1. Zr3TiPd12 (P-3m1): SevenNet-l3i5 (machine-learned potential) B$_0$ 168 GPa
2. NiAs-type magnesium telluride (P6$_3$/mmc), substitutional Ti on the Mg site, sublattice concentration 1/36: HSE06 (remark: doubtful) theoretical widest DOS gap near the Fermi level E$_F$ 1.117 eV, theoretical HOMO-LUMO energy gap ΔE$_{HL}$ 1.117 eV [experimental value: undoped MgTe (F-43m): band gap 3.5 eV (quoted in the Experimental column of Table 1)]